{"compound": "TaMoVO6(100) surface", "space_group": "No. 113", "system": "4.8 Å thick", "method": "DFT (PBEsol)", "remark": "doubtful", "vacuum work function [eV]": 5.03}
{"compound": "CdPbBr2I2", "space_group": "No. 12", "system": "ultrathin sheet, 2-layer", "method": "rVV10", "ionization potential (IP) [eV]": 6.53}
{"compound": "Mn2TiS4", "space_group": "C2/m", "system": "(110) surface, 9.4 Å film", "method": "PET-OMat-S (machine-learned potential)", "surface energy per unit area [J/m²]": 0.50}
{"compound": "Ga8NiLa2", "space_group": "No. 65", "system": "scandium atom occupying a lanthanum lattice site, sublattice concentration 1/6", "method": "DFT-LDA", "average DOS within approximately ±0.4 eV of the Fermi level [states/eV per atom]": 0.403}
{"compound": "ordered GaP0.25As0.5Sb0.25", "space_group": "No. 38", "system": "neutral phosphorus vacancy, 32-atom host supercell", "method": "DFT-LDA", "calculated E_LUMO − E_HOMO [eV]": 0.000}
{"compound": "Cr3Si-type Mo3Si", "system": "niobium atom occupying a silicon lattice site, Nb doping level: 25%", "method": "HISS", "average DOS within approximately ±0.4 eV of the Fermi level [states/eV per atom]": 0.399}
{"compound": "melilite-type MnSr2Ge2OS6", "method": "DD-r²SCANH", "remark": "not the ground state", "calculated largest energy gap near the Fermi level [eV]": 3.744, "calculated E_LUMO − E_HOMO [eV]": 3.744, "maximum atom-resolved spin moment [Bohr magnetons]": 4.453, "experiment": "band gap = 3.2 eV (powder, diffuse reflectance)"}
{"compound": "Fe5CoSi2", "space_group": "P-4m2", "method": "DFT (PBEsol)", "average DOS within approximately ±0.4 eV of the Fermi level [states/eV per atom]": 0.719, "spin polarisation near the Fermi level [%]": 20.68, "maximum atom-resolved spin moment [Bohr magnetons]": 2.572}
{"compound": "ZnTiO3", "space_group": "Cmc21", "method": "DFT (PBEsol)", "V/N [Å^3/atom]": 10.5}
{"compound": "Cu4Au4Ge", "space_group": "No. 139", "system": "indium atom occupying a gold lattice site, sublattice concentration 1/12", "method": "DFT (PBEsol)", "average DOS within approximately ±0.4 eV of the Fermi level [states/eV per atom]": 0.311}
{"compound": "SnPt2SrAs", "space_group": "No. 11", "method": "PET-OMAD-S (machine-learned potential)", "K0 [GPa]": 97}
{"compound": "ordered W0.5Mo0.5SSe", "space_group": "No. 31", "method": "hybrid DFT (HSE06)", "calculated largest energy gap near the Fermi level [eV]": 1.442, "calculated E_LUMO − E_HOMO [eV]": 1.442, "experiment": "W0.5Mo0.5SSe (alloy, P63/mmc): optical gap = 1.74 eV (nanostructure, UV-Vis absorbance)"}